DFT results

M05 gives LaOBr (space group P4/nmm) (at the lattice parameters of YOBr) a calculated E_g of 6.1 eV. Experiment gives unstrained LaOBr (P4/nmm) a band gap of 5.35 eV (powder, diffuse reflectance).
TASK gives Al8GaInAs4P6 (space group Pm) (under biaxial strain of -0.75% in the (001) plane) a calculated E_g of 2.2 eV.
PBEsol gives Sn2Ir (space group Fm-3m) (under biaxial strain of -0.8% in the (001) plane) a calculated E_g of 0.0 eV. Experimentally, unstrained Sn2Ir (Fm-3m) has a band gap of 0 eV (a metal, no gap).
PBEsol predicts that Cu3Se2 (space group R32) (under biaxial strain of +2.4% in the (0001) plane) has a calculated E_g of 0.0 eV.
HISS+SOC predicts that Ni3AuInBi (space group P-6m2) (on the lattice of Ni3CuInBi) has a calculated E_g of 0.0 eV.
N12 gives Al2In2ScAs5 (space group R3m) a calculated E_g of 0.4 eV.
HSE06+D3(BJ) predicts that Sn6H16O4P2 (space group P-1) has a calculated E_g of 3.0 eV.
HSE06 gives Hg2Cu4SiGeS4Se4 (space group P1) (under biaxial strain of -1.6% in the (010) plane) a calculated E_g of 1.1 eV.
vdW-DF gives Al3GaInSb5 (space group R3m) a calculated E_g of 0.3 eV.
DD-r2SCANH gives SnS2 (space group Fd-3m) (shear strain of +3.6% between the [001] and [110] directions) a calculated E_g of 2.3 eV. Experiment gives unstrained SnS2 (berndtite, P-3m1) a band gap of 2.1 eV.
LC-ωPBE gives TiPbAs2O8 (space group C2/m) a calculated E_g of 9.1 eV.
HSE06 predicts that Al3In2P5 (space group R3m) has a calculated E_g of 2.0 eV.
BLYP+D3(BJ) predicts that ZnCdTe2 (space group Pna2_1) (uniaxially strained by -1.2% along [001]) has a calculated E_g of 1.0 eV.
HSE06 predicts that CuNa2F4 (space group P2_1/c) ((010)-plane biaxial strain: +2.4%, cell clamped out of plane) has a calculated E_g of 4.9 eV.
PBEsol predicts that InAl2GaCo3 (space group C2/m) ((001)-plane biaxial strain: -4.5%, cell clamped out of plane) has a calculated E_g of 0.0 eV.
PBEsol gives Sr2AuCuP2 (space group P-6m2) a calculated E_g of 0.0 eV.